First-principles data

Ag6AsPO8 in R3 was studied in hybrid DFT (HSE06) (remark: doubtful), where its onset of the high-absorption region (α ≥ 10/μm) equals 4.696 eV, its reflectance at 589 nm equals 9.430 %, its real part of the complex refractive index at 589 nm equals 1.886, its extinction coefficient κ (λ = 589 nm) equals 0.010, its real part of the complex refractive index at 193 nm equals 2.171 and its extinction coefficient κ (λ = 193 nm) equals 0.510.
the (11$\bar{2}$0) Ga$_{5}$N$_{2}$As$_{2}$Sb surface in R3m (3.7 Å thick) was studied in DFT (PBEsol), where its E$_{vac}$ − E$_{VBM}$ equals 5.35 eV.
The Sc$_{Sr}$ defect (site 2 of 3) in Sr$_{3}$Mn$_{2}$FeO$_{9}$ in P3m1 (1 in every 9 substituted) was studied in hybrid DFT (HSE06) (remark: doubtful: it includes the strain energy of another functional's geometry), where its substitutional energy equals -2.57 eV.
Within DFT (PBEsol), Co$_{2}$ZrSi$_{2}$ in I4/mmm is found to have a DOS near E$_{F}$ (about ±0.4 eV) of 0.565 states/eV per atom.
The (010) surface of Ca3Mg2Ga4 in C2/m (9.0 Å film) was studied in DFT (PBEsol), where its mean nearest-neighbour distance equals 2.807 angstrom, its distance between the top and bottom atomic planes of the slab equals 7.130 angstrom and its shortest nearest-neighbor distance equals 2.554 angstrom.
Within RS-DDH, a neutral Li vacancy (site 1 of 2) in Cs2Li3GaO4 in Ibam (40-atom cell) is found to have a total spin moment m$_{s}$ of the cell of 1 Bohr magnetons and a maximum local spin moment of 0.207 Bohr magnetons.
Y$_{3}$Pd$_{2}$Sn$_{3}$ in P$\bar{6}$2m was studied in DFT (PBEsol), where its DOS near E$_{F}$ (about ±0.2 eV) equals 0.512 states/eV per atom.
the (100) CrRu$_{2}$ surface in C2/m (9.3 Å thick) was studied in DFT (PBEsol), where its electron work function equals 4.55 eV.
Within hybrid DFT (HSE06), Ca2ZrO4 in Pbam is found to have a computed minimum direct energy gap of 5.514 eV.
The (101) surface of FeRh5Ga4 in P4/mmm (11.7 Å film) was studied in r²SCAN+rVV10, where its DOS near E$_{F}$ (about ±0.2 eV) equals 0.322 states/eV per atom, its spin polarization near the Fermi level equals -10.76 % and its maximum local spin moment equals 3.463 Bohr magnetons.
Within HSE06+D3, In2Sb4Te9 in Cm is found to have an avg. interlayer spacing of 10.23 angstrom.
The Al$_{Zn}$ defect (next to 4 Te) in Zn$_{3}$STe$_{2}$ in C222 (1 in every 12 substituted) was studied in DSH, where its computed electronic gap between occupied and empty levels equals 0.000 eV.
the (100) Y$_{6}$In$_{5}$Ga surface in Cmmm (7.8 Å thick) was studied in vdW-DF3-opt2, where its DOS near E$_{F}$ (about ±0.2 eV) equals 1.190 states/eV per atom.
Within SevenNet-l3i5 (machine-learned potential), the (100) ordered Cd$_{0.2}$Hg$_{0.2}$Zn$_{0.6}$Se surface in Imm2 (4.1 Å thick) is found to have a surface energy σ of 0.21 J/m^2.
Within DFT (LDA), Ag replacing Be in Cd3BeTe4 in #215 (1 of 4 replaced) is found to have a computed largest energy gap near the Fermi level of 0.799 eV and a computed electronic gap between occupied and empty levels of 0.000 eV.
Au substituting for Rh (site 2 of 2) in RhSi2 in C2/m (1 in 12) was studied in DFT (PBEsol), where its a-axis length equals 5.607 angstrom, its length of lattice vector b equals 11.07 angstrom, its cell parameter along the c axis equals 5.610 angstrom, its mean dopant-site bond length (CN = 9) equals 2.609 angstrom and its volume change per atom equals 1.272 %.
Within hybrid DFT (HSE06), the Ti$_{In}$ defect in ordered InP$_{0.25}$As$_{0.5}$Sb$_{0.25}$ in I$\bar{4}$2m (1 in every 16 substituted) is found to have a computed electronic gap between occupied and empty levels of 0.837 eV, a total spin moment m$_{s}$ of the cell of 1 Bohr magnetons and a maximum local spin moment of 0.872 Bohr magnetons.
Within hybrid DFT (HSE06), the (110) thortveitite-type manganese pyroarsenate surface (10.4 Å thick) (remark: not the ground state) is found to have a computed E$_{gap}$ of 3.28 eV.
the (100) SrRhSn surface in P4/nmm (13.4 Å thick) was studied in r²SCAN+SOC, where its DOS near E$_{F}$ (about ±0.2 eV) equals 0.599 states/eV per atom.
Measurements on TiO2 (Pbcn) find a band gap of 3.18 eV (powder, nanostructure, valence-loss EELS and UV-VIS diffuse reflectance). Within DFT (PBEsol), Y substituting for Ti in TiO2-II in Pbcn (1 in 8) is found to have a computed largest energy gap near the Fermi level of 2.579 eV and a computed electronic gap between occupied and empty levels of 0.000 eV.
Within rVV10, a (110)-oriented film of Mg$_{3}$La$_{4}$Sc (film thickness ~11 Å) is found to have an electron work function of 3.21 eV.
The (0001) surface of Li2ZnSi in P63/mmc (8.1 Å film) was studied in r²SCAN+D3(BJ), where its computed E$_{gap}$ equals 0.00 eV.
Within HSE06+D3(BJ), Pt5S3Se5Te2 in P3m1 is found to have a DOS near E$_{F}$ (about ±0.4 eV) of 0.141 states/eV per atom.
In$_{5}$Ge in Cmmm was studied in DFT (PBEsol), where its formation energy per atom equals 0.06 eV atom⁻¹.
Within hybrid DFT (HSE06), the (010) surface of HfPdSb in Pnma (6.5 Å film) is found to have a computed E$_{gap}$ of 0.00 eV.
Within MS0, a neutral Ga vacancy (next to 1 In and 3 Se) in InGa2TeSe2 in P3m1 (48-atom cell) is found to have a maximum local spin moment of 0.078 Bohr magnetons.
A (110)-oriented film of CeAl (film thickness ~9 Å) was studied in DFT (PBEsol), where its a-axis length equals 5.212 angstrom, its length of lattice vector b equals 5.933 angstrom, its mean nearest-neighbour distance equals 2.792 angstrom and its thickness d from the bottommost to the topmost atom equals 7.084 angstrom.
Within DFT (r2SCAN), AgBiF4 in P4/mmm is found to have a compression modulus of 81 GPa.
Mg$_{2}$Hg$_{4}$Se$_{5}$S in P1 was studied in PET-MAD-S 1.6 (machine-learned potential), where its transverse acoustic velocity v$_{T}$ in polycrystalline form equals 1.500 km/s and its Debye temperature derived from elastic moduli equals 165.8 K.
The F$_{C}$ defect (6-fold site) in Al$_{6}$C$_{3}$N$_{2}$ in R$\bar{3}$m (1 in every 12 substituted) was studied in DFT (r2SCAN), where its substitutional energy equals -0.21 eV.
cesium dibromoiodide (CsIBr$_{2}$) in R$\bar{3}$m was studied in DFT (PBEsol), where its lowest optical-branch frequency at the BZ center (negative for an imaginary mode) equals 34.89 cm⁻¹.
Within DFT (r2SCAN), NbMoWPt$_{2}$Si$_{6}$ in Cm is found to have an average nearest-neighbor distance around Mo (CN = 10) of 2.695 angstrom and an average nearest-neighbor distance around W (CN = 10) of 2.686 angstrom.